Calculated properties

Q: What does vdW-DF2 give for cubic ordered Sn₀.₁₂₅Si₀.₈₇₅C in F-43m?
A: The VRH shear modulus G is 161.5 GPa, the E_VRH is 370.1 GPa, the elastic stiffness coefficient c11 is 334.3 GPa, the elastic stiffness coefficient c12 is 94.11 GPa and the elastic stiffness coefficient c44 is 196.9 GPa.

Q: What does AFQMC give for cubic InBr in Fm-3m?
A: The average volume per atom is 37 A^3/atom.
In experiments on InBr (Cmcm), the volume is 32.67 Å³/atom (diffraction).

Q: What does GGA-PBEsol give for tetragonal AlCu₂Ag in I-4m2?
A: The minimum optical phonon frequency ω_min at the Γ point (imaginary modes negative) is 96.53 cm⁻¹.

Q: What does GGA-PBEsol give for Hf6NiSb2 in P-62m (on the lattice of Hf6NiGa2)?
A: The N(E) within ~0.2 eV of EF is 0.552 states/eV per atom.

Task: estimate the MACE-MPA-0 (machine-learned potential) result for cubic Al₂PtIr in Fm-3m.
Answer: minimum optical phonon frequency ω_min at the Γ point (imaginary modes negative) 97.45 cm⁻¹

Q: What does GGA-PBEsol give for Ba2RuRhGe2 in P-4m2?
A: The average volume per atom is 25 A^3/atom.

Q: What does GGA-PBEsol give for Ba2Ag5BiSe5S in Cm?
A: The calculated direct band gap is 0.958 eV.

Q: What does GGA-PBEsol give for cubic VSi in P2₁3 (at the lattice parameters of CrSi)?
A: The N(E) within ~0.2 eV of EF is 0.455 states/eV per atom.